Calculated properties

Calculations on a two-dimensional crystal of W₂Se₃Te (+0.8% biaxial strain in its plane) with HSE06 hybrid DFT yield a calculated smallest direct gap of 1.829 eV.

Calculations on cubic PdSe₂ (started as Pbca) with rVV10 yield a density of states within about 0.4 eV of the Fermi level of 0.589 states/eV per atom, a shear modulus (Hill average) of 17.00 GPa, a Young's modulus (Hill average) of 47.72 GPa, an elastic constant C11 of 97.30 GPa, an elastic constant C12 of 75.23 GPa and an elastic constant C44 of 22.72 GPa.

With PW91, we obtain for TaNbV2O10 (space group Pm) (+3.38% shear strain between [010] and [100]) (remark: doubtful) a mean electron mass of 1.48 electron masses.

With PET-OMat-S (machine-learned potential), we obtain for NbW₂CN₂ (space group P3m1) a shear modulus (Hill average) of 31.85 GPa, a Young's modulus (Hill average) of 91.70 GPa, an elastic constant C11 of 288.9 GPa, an elastic constant C12 of 205.2 GPa, an elastic constant C13 of 210.2 GPa and an elastic constant C33 of 530.3 GPa.

With rVV10, we obtain for GeSe (space group P63mc) an energy of formation of -0.14 eV per atom. Measurements on GeSe (Pnma) find a formation enthalpy of -50.3 kJ/mol (298.15 K).

Calculations on In₂Te₅ (space group I4/m) with MACE-MPA-0 (machine-learned potential) yield a volume of 36.8 Å³ per atom. Experiment gives In2Te5 (C2/c) a volume of 35.19 Å³/atom (diffraction).

Calculations on Sn₂ZrTiO₄S₂ (space group I4mm) with MACE-MPA-0 (machine-learned potential) yield an energy of formation of -2.03 eV per atom.

With r2SCAN meta-GGA, we obtain for HfZr2N3 (space group P-3m1) (+1.2% uniaxial strain along [11-20]) a mean transverse strain of -0.331 %.

Calculations on BN (space group Fmm2) (-0.75% biaxial strain in the (010) plane) with rev-vdW-DF2 (remark: without LO-TO splitting) yield a top optical phonon of 1384 cm⁻¹. Measurements on unstrained BN (hexagonal, AA' stacking, P63/mmc) find a highest zone-centre phonon of 1366 cm⁻¹ (Raman spectroscopy).

Calculations on GaAl₆BAs₈ (space group P4̄2m) with PET-OMAD-S (machine-learned potential) yield an elastic constant C44 of 51.59 GPa, a Poisson's ratio (Hill average) of 0.254, a Vickers hardness (empirical estimate) of 6.408 GPa, a longitudinal speed of sound in a polycrystal of 5.641 km/s, a transverse speed of sound in a polycrystal of 3.238 km/s and an elastic Debye temperature of 384.6 K.

With LAK, we obtain for Ge₂Si (space group P3m1) (+1.5% uniaxial strain along [11-20]) a hole mass (harmonic mean over directions) of 0.135 m_e.

Calculations on B₂AsSb (space group P4̄m2) with r2SCAN meta-GGA yield a calculated band gap of 0.95 eV.